Simulation summary

NbAs (niobium monoarsenide) (space group P-6m2, no. 187) by PET-MAD-S 1.6 (machine-learned potential) -> lowest Γ-point phonon frequency excluding acoustic modes (imaginary reported as negative) 262.7 1/cm
PbZrO3 (lead zirconium oxide) (space group P4mm, no. 99) by PBEsol -> average electron effective mass 0.33 m₀
ordered Ta0.5Nb0.5WC2 (space group P2/m, no. 10), under biaxial strain of +1% in the (100) plane by r2SCAN -> D(E) averaged from about 0.2 eV below to about 0.2 eV above EF 0.404 states/eV per atom, strain energy Es 3.927 meV per atom, average in-plane normal stress (+ tensile, − compressive) 5.861 GPa
K2HfF6 (potassium fluorohafnate) (space group C2/c, no. 15), under biaxial strain of -1% in the (001) plane by HSE06@PBE -> calculated Eg^dir 9.212 eV
tetragonal Ru2Ge3, under biaxial strain of -0.75% in the (001) plane by LDA -> average electron effective mass 2.05 m₀
Si3GeN4SeO (space group P1), -0.75% biaxial strain in the (100) plane by PBE+D3(BJ) -> calculated Eg^dir 3.700 eV
AlB3N3P (space group Pmm2, no. 25) by PBE+D3(BJ) -> heat of formation -0.6 eV per atom
Hg5Se4Te (space group I-4m2), +2% uniaxial strain along [001], other dimensions held by PBEsol -> lowest Γ-point phonon frequency excluding acoustic modes (imaginary reported as negative) 17.48 1/cm
cubic germanium(II) sulfide (space group Fm-3m, no. 225), pressurized to 2 GPa by PET-MAD-S 1.6 (machine-learned potential) -> volume per atom 19 Å³/atom [measured: GeS (Pnma) at ambient pressure: volume 20.48 Å³/atom (diffraction)]
WTiO4 (tungsten titanium oxide) (space group Cmmm, no. 65), +2.25% axial strain along [001] at fixed cross-section by PBE -> calculated bandgap energy 0.0 eV
ordered Ge0.5Si0.5O2 (space group Cmmm, no. 65), +2.4% [001] uniaxial strain by PBEsol -> strain energy Es 7.211 meV per atom, tension-positive uniaxial stress 11.13 GPa
WIrO6 (tungsten iridium oxide) (space group P4/mmm, no. 123), +2.4% [001] uniaxial strain by r2SCAN -> D(E) averaged from about 0.2 eV below to about 0.2 eV above EF 0.408 states/eV per atom, strain energy Es 12.89 meV per atom, tension-positive uniaxial stress 12.44 GPa
BiTaO4 (bismuth orthotantalate) (space group Cmmm, no. 65) by PBE -> heat of formation -2.1 eV per atom
NaLaZr2O6 (sodium lanthanum zirconium oxide) (space group Cm, no. 8) by r2SCAN -> calculated bandgap energy 4.0 eV
ordered CuTe0.5Se0.5 (space group P-6m2, no. 187), under biaxial strain of -2% in the (0001) plane by PBE (remark: without LO-TO splitting) -> highest-frequency Γ mode without LO–TO splitting 158 1/cm
ordered Cs0.2Rb0.8 (space group C2/m, no. 12) by r2SCAN -> volume per atom 100 Å³/atom
ordered Ge0.25Si0.75O2 (space group P3, no. 143), -1.5% [1-100] uniaxial strain by HSE06@PBE -> calculated Eg^dir 6.723 eV
ordered Hf0.5Ti0.5SSe, 2D sheet, +1.5% uniaxial strain along the shortest lattice vector, other dimensions fixed by PW91 -> EA 5.4 eV
omega-tantalum metal by PET-MAD-S 1.6 (machine-learned potential) -> volume per atom 18 Å³/atom [measured: Ta (P-421m): volume 18.41 Å³/atom (diffraction)]
VCl3 (vanadium trichloride) (space group R-3, no. 148), under biaxial strain of +1.5% in the (0001) plane by rVV10 (remark: not the ground state) -> maximum local spin moment 1.667 Bohr magnetons, strain energy Es 1.955 meV per atom, average in-plane normal stress (+ tensile, − compressive) 0.894 GPa
Sn2Si3 (space group C2/m), +2.4% shear strain between [001] and [010] by HSE06@PBE -> calculated bandgap energy 0.7 eV
ordered Hf0.5Ti0.5SiC2 (space group P3m1, no. 156), ε_biax = +3% in the (0001) plane, all other strains zero by GW (G0W0@PBE) -> calculated Eg^dir 1.648 eV
ordered Mg0.5Zn0.5O (space group R-3m, no. 166), -1.2% [0001] uniaxial strain by GW (G0W0@PBE) -> calculated Eg^dir 4.657 eV [measured: Mg0.5Zn0.5O (alloy, P63mc): band gap 4.5 eV (film)]
Ti2SiGe (space group Pmmm), +3% biaxial strain in the (001) plane, other dimensions held by PET-MAD-S 1.6 (machine-learned potential) -> strain energy Es 26.38 meV per atom, average in-plane normal stress (+ tensile, − compressive) 8.726 GPa
Ir2Ni2SiGe3 (space group Pm) by PET-OMat-S (machine-learned potential) -> GH 64.22 GPa, Hill-averaged Young's modulus 169.7 GPa
Ti2NbN3 (space group C2/m), +1.2% shear strain between [010] and [100] by PET-MAD-S 1.6 (machine-learned potential) -> strain energy Es 0.559 meV per atom, shearing stress 1.543 GPa
Sc2HfNbAg4 (space group Pmm2) by PET-OMat-S (machine-learned potential) -> compression modulus 96 GPa
ordered W0.5Mo0.5SeTe (space group P3m1, no. 156), shear strain of +2.25% between the [11-20] and [0001] directions by HSE06@PBE -> calculated bandgap energy 1.0 eV
ordered In0.8Al0.2As (space group Cm, no. 8), +3% axial strain along [010] at fixed cross-section by PET-OMAD-S (machine-learned potential) -> strain energy Es 7.056 meV per atom, tension-positive uniaxial stress 2.708 GPa
LuLaO2S (space group P3m1, no. 156), ε_biax = +1.5% in the (0001) plane, all other strains zero by SevenNet-l3i5 (machine-learned potential) (remark: without LO-TO splitting) -> highest-frequency Γ mode without LO–TO splitting 684 1/cm
Cd3SeTe2 (space group Imm2), at 8 GPa by PBEsol -> calculated Eg^dir 0.808 eV
B2Al2N3P (space group Pmm2, no. 25) by PBE (remark: doubtful: it includes the strain energy of another functional's geometry) -> heat of formation -0.6 eV per atom